MgGe2ZnO4 [P3m1] was studied in PBEsol, where its mean atomic volume equals 13.9 Å³ per atom.
SnGe2SiO8 [Pmm2] was studied in r²SCAN, where its mean atomic volume equals 9.7 Å³ per atom.
PtNiGe2 [P21/m] (under biaxial strain of +0.5% in the (001) plane) was studied in SCAN, where its mean atomic volume equals 14.6 Å³ per atom.
KLaHf2O6 [I-42m] was studied in r²SCAN (remark: doubtful), where its mean atomic volume equals 13.5 Å³ per atom.
Al2SeS [Pmn21] (-0.8% strain applied along the [100] axis) was studied in LDA (remark: doubtful: it relaxed to a cell whose proportions differ from the given one's by over 8%), where its mean atomic volume equals 23.1 Å³ per atom.
Within PBEsol, PtPd2NiSi2 [P-4m2] is found to have a mean atomic volume of 14.5 Å³ per atom.
LiLu4AlSe8 [F-43m] (-2.4% biaxial strain in the (110) plane) was studied in PET-MAD-S 1.6 (machine-learned potential), where its mean atomic volume equals 25.0 Å³ per atom.
Within GFN1-xTB (tight binding), 3R-niobium diselenide (under biaxial strain of -3% in the (0001) plane) is found to have a mean atomic volume of 16.8 Å³ per atom. When unstrained NbSe2 (R3m) is measured, the volume is 21.62 Å³/atom (diffraction).
cubic CsGeCl3 [Pm-3m] was studied in PBEsol, where its mean atomic volume equals 28.1 Å³ per atom.
wurtzite aluminum arsenide (under biaxial strain of -2% in the (10-10) plane) was studied in AM05, where its mean atomic volume equals 22.7 Å³ per atom. When unstrained AlAs (F-43m) is measured, the volume is 22.67 Å³/atom (diffraction).
BaPbSn2O6 [Amm2] (under biaxial strain of -3% in the (100) plane) was studied in PET-OMat-S (machine-learned potential), where its mean atomic volume equals 13.9 Å³ per atom.
HfVN2 [P-6m2] was studied in PET-OMat-S (machine-learned potential), where its mean atomic volume equals 10.1 Å³ per atom.
NbOs2Al [Fm-3m] was studied in r2SCAN+rVV10, where its mean atomic volume equals 14.9 Å³ per atom.
Within PBE, Ta3NbC4 [Pm-3m] is found to have a mean atomic volume of 11.2 Å³ per atom.
Within PBEsol, FeNiB [Ima2] (-1.2% strain applied along the [010] axis) is found to have a mean atomic volume of 8.6 Å³ per atom.
CuBiS2 [Amm2] was studied in PBEsol, where its mean atomic volume equals 19.6 Å³ per atom. When CuBiS2 (Pnma) is measured, the volume is 21.81 Å³/atom (diffraction).
TaSi3C2Ge2 [Cmm2] (under 5 GPa) was studied in r²SCAN, where its mean atomic volume equals 14.6 Å³ per atom.
InSn2N [P63/mmc] was studied in PBE, where its mean atomic volume equals 21.5 Å³ per atom.
TiCo [R-3m] was studied in MACE-MPA-0 (machine-learned potential), where its mean atomic volume equals 13.4 Å³ per atom.
In4Sb3As [P-43m] was studied in PBEsol, where its mean atomic volume equals 33.0 Å³ per atom.
Within PBEsol, Sc2GaN3 [P-3m1] is found to have a mean atomic volume of 10.6 Å³ per atom.
ScInO3 [C2/m] was studied in vdW-DF-cx, where its mean atomic volume equals 12.8 Å³ per atom.
Sr2CaMoO6 [Fm-3m] was studied in CHGNet 0.3.0 (machine-learned potential), where its mean atomic volume equals 14.6 Å³ per atom. In experiments on Sr2CaMoO6 (P21/c), the volume is 13.79 Å³/atom (diffraction).
Within rev-vdW-DF2, WMoSe2Te2 [P3m1] (-1.5% strain applied along the [11-20] axis) is found to have a mean atomic volume of 22.7 Å³ per atom.
B2 cobalt aluminide [Pm-3m] (+2% strain applied along the [111] axis) was studied in RPBE, where its mean atomic volume equals 12.1 Å³ per atom.
Within LDA, Sr2ZrPbO6 [P4/mmm] is found to have a mean atomic volume of 14.3 Å³ per atom.
MgCaAl4O8 [F-43m] was studied in PBEsol, where its mean atomic volume equals 10.2 Å³ per atom.
Within PET-MAD-S 1.6+D3(BJ) (machine-learned potential), Al2B4N5As [Amm2] is found to have a mean atomic volume of 13.1 Å³ per atom.
Within LDA, palladium monogermanide [P63/mmc] is found to have a mean atomic volume of 16.2 Å³ per atom. Experiment gives PdGe (Pnma) a volume of 15.75 Å³/atom (diffraction).
Mg2PbSn2S5 [I4/mmm] was studied in PBE, where its mean atomic volume equals 23.1 Å³ per atom.
CSi3 [P3m1] (under biaxial strain of +2.4% in the (0001) plane) was studied in Tersoff (force field), where its mean atomic volume equals 15.2 Å³ per atom.
Within PET-MAD-S 1.6 (machine-learned potential), ZrTiSi4 [Amm2] (under biaxial strain of -0.5% in the (001) plane) is found to have a mean atomic volume of 15.3 Å³ per atom.